Computed values

1. PbCdSSe (R3m, #160), -1% axial strain in the [0001] direction: revTPSS volume 24.4 Å³/atom
2. WTiSi2 (Pmc21): MACE-MPA-0 (machine-learned potential) (remark: doubtful: it relaxed to a cell whose proportions differ from the given one's by over 8%; without LO-TO splitting) top optical phonon 411 cm-1
3. MnNiP₂S₆ (C2, #5), -3.6% isotropic strain within the (001) plane: rev-vdW-DF2 largest spin moment on one atom 3.975 μB, energy relative to the unstrained cell 26.01 meV/atom, mean in-plane stress, positive in tension -6.301 GPa
4. fcc elemental rhodium: LDA volume 13.3 Å³/atom; vs observed: volume = 13.75 Å³/atom (diffraction)
5. Al₂InGaO₆ (R3, #146), (0001) in-plane biaxial strain of +2%, no out-of-plane cell relaxation: PBE energy relative to the unstrained cell 11.82 meV/atom, mean in-plane stress, positive in tension 9.496 GPa
6. ordered Si₀.₃₇₅Ge₀.₆₂₅ (P4̄3m, #215), -1% isotropic strain within the (001) plane: PBE0@PBE theoretical band gap 1.44 eV
7. Rb₂SrPbBr₆ (P2₁/c, #14): PET-OMat-S (machine-learned potential) energy of formation -1.78 eV/atom
8. hafnium(III) nitride (P6̄m2, #187): PBEsol energy of formation -1.57 eV/atom; vs observed: HfN (Fm-3m): formation enthalpy = -374 kJ/mol (298 K)